DFT results

## CaHf₃N₄ (P6₃/mmc, No. 194), Zr on the Hf site (site 1 of 2), 16.7% Zr
optB88-vdW results
density of states within about 0.4 eV of the Fermi level: 0.235 states/eV per atom

## HgPo (Fm-3m)
DFT (r2SCAN) results
lattice constant a: 6.247 Å
density: 11.16 g/cm³
mean distance to the nearest neighbour: 3.124 Å
mean distance from Po to its 6 nearest neighbours: 3.124 Å
expt.: a = 6.25 Å (fcc), density 11.1 g/cm³ (halite type)

## In₃GaAl₄N₈ (R3̄m, No. 166), P on the N site (next to 6 Al), 3.12% P
DFT (r2SCAN) results
lattice constant a: 3.076 Å
lattice constant c: 60.63 Å
mean distance from the doped site to its 6 nearest neighbours: 2.296 Å
change in volume per atom: 3.332 %

## TiPdGe (P-62m), Ag substituting for Ge (next to 6 Pd and 3 Ti), 1 in 9
MS2 results
remark: doubtful: it includes the strain energy of another functional's geometry
substitution energy: 2.31 eV

## AgNCO (P2₁/m, No. 11), Ni on the Ag site, 1 in 8
optB88-vdW results
calculated widest gap near the Fermi level: 1.362 eV
calculated gap between filled and empty levels: 0.363 eV

## OsTe₂ (osmium ditelluride) (Pnnm, No. 58), (100) face, 5.3 Å film
HISS results
remark: doubtful
work function: 4.79 eV

## Ti₅In₂Bi (Fmmm, No. 69)
DFT (r2SCAN) results
volume: 18.8 Å³/atom

## SiTe2, sheet
hybrid DFT (HSE06) results
electron affinity: 3.39 eV

## GeS₂ (germanium(IV) sulfide) (Fdd2, No. 43)
hybrid DFT (HSE06) results
formation energy: -0.41 eV/atom
expt.: GeS2 (P21/c): formation enthalpy -125 kJ/mol (at 298 K, by fluorine bomb calorimetry)

## L12 Pd₃Sn, Ag on the Pd site, 1 in 24
hybrid DFT (HSE06) results
calculated gap between filled and empty levels: 0.000 eV

## Sc3HfCu2 (P4/mmm), (110) surface, 4.5 Å film
DFT (PBEsol) results
surface energy: 1.35 J/m2

## Tl₂PtCl₅Br (I4mm, No. 107), neutral vacant Pt site, 36-atom cell, from the pure elements
DFT (PBEsol) results
formation energy: 3.22 eV

## Zr2N (I41/amd), (101) surface, 8.1 Å film
BEEF-vdW results
work function: 3.22 eV

## RhAl₃S₆ (R3̄, No. 148)
SevenNet-l3i5+D3(BJ) (machine-learned potential) results
remark: without LO-TO splitting
highest zone-center phonon: 383 cm-1

## VMnAl₂ (F4̄3m, No. 216)
SevenNet-0 (machine-learned potential) results
lowest optical phonon at the zone centre (negative if imaginary): 123.7 cm⁻¹

## MnCo₂Al (Fm3̄m, No. 225), Rh on the Co site, 1 in 16
N12 results
density of states within about 0.4 eV of the Fermi level: 0.667 states/eV per atom
spin polarisation near the Fermi level: 69.31 %
net spin moment of the cell: 32.1 μB
largest spin moment on one atom: 2.584 μB